DFT results

| crystal | space group | method | result | lab value |
|---|---|---|---|---|
| Na2W2O7 | Cmce | r2SCAN+D3 | a 7.201 Å; lattice parameter b 11.788 Å; c-axis lattice parameter 14.613 Å | a = 7.216, b = 11.899, c = 14.716 Å (diffraction, on the paper's own axes) |
| zircon-type LuPO4 | I41/amd | r²SCAN | a 6.809 Å; c-axis lattice parameter 5.961 Å | a = 6.792, c = 5.954 Å (diffraction) |
| FeAl2O4 spinel | - | vdW-DF3-opt2 | a 8.160 Å | a = 8.135 Å (hercynite (spinel)) |
| rock-salt PbSe | Fm-3m | B3LYP | a 6.295 Å | a = 6.12 Å (rock-salt, 300 K) |